First-principles data

At the DFT-PBEsol level, a (010) film of TiMo (about 9 Å thick ({110} on the underlying cubic axes), with Ta for the outermost Ti) shows a mean nearest-neighbour distance of 2.644 Å, a distance between the outermost atomic planes of 7.049 Å and a nearest-neighbor distance between a substituted site and the rest of the film of 2.648 Å.
According to DFT-PBEsol, a neutral vacancy on the hydrogen sublattice in calcium nitride hydride (Ca2NH) [P-3m1] (supercell of 36 atoms) has a cell spin magnetic moment of 1 μ_B and a highest spin magnetic moment among all atomic sites of 0.029 μ_B.
According to DFT-PBE, neutral carbon at an interstitial site in LaFeSi [P4/nmm] (supercell of 24 atoms) has a mean density of states in a window of roughly ±0.4 eV centred on EF of 0.876 states/eV per atom.
According to rev-vdW-DF2, a substitutional germanium impurity at the phosphorus site in boron thiophosphate (BPS4) [I222] (biaxial ε∥ = +2.4% on (001), 16.7% Ge) (remark: doubtful: the moment doesn't fit the electron count, so bands are partly filled on this k-mesh) has a calculated widest DOS gap near the Fermi level EF of 1.685 eV and a calculated gap between the highest occupied and lowest unoccupied levels of 0.000 eV. Experiment gives undoped BPS4 (alloy, Ibam) a band gap of 3.3 eV (UV-vis-NIR spectroscopy).
According to DFT-PBE, 4H-silicon carbide(10-10) (H-terminated 5.4 Å slab) has an EA of 1.94 eV.
According to PBE+D3(BJ), Ta3MoS8 [Cm] has a mean density of states in a window of roughly ±0.4 eV centred on EF of 0.502 states/eV per atom.
At the vdW-DF2 level, the (100) surface of CoNi4Si10 [C2/m] (11.0 Å film) shows a surface energy γ of 1.01 J/m^2.
At the PET-OMat-S (machine-learned potential) level, Zr2BC [R-3m] shows a ΔHf of -0.66 eV atom⁻¹.
At the DFT-PBEsol level, the (110) surface of RuNiAl2 [P4/mmm] (8.4 Å film) shows a WF of 4.89 eV.
According to DFT-PBEsol, a neutral vacancy on the germanium sublattice in rhombohedral germanium selenide [R3m] (supercell size: 32 atoms, chemical potential limit: Ge-rich) has an energy of formation of 0.74 eV.
According to SevenNet-l3i5 (machine-learned potential), a substitutional hafnium impurity at the antimony site in BiSbSeTe2 [R3m] (1 of 7 replaced) (remark: doubtful: it includes the strain energy of another functional's geometry) has a substitutional energy of -2.04 eV.
At the DFT-PBE level, MgGe3O4 [P21/m] (remark: doubtful: it includes the strain energy of another functional's geometry) shows a ΔHf of -1.40 eV atom⁻¹.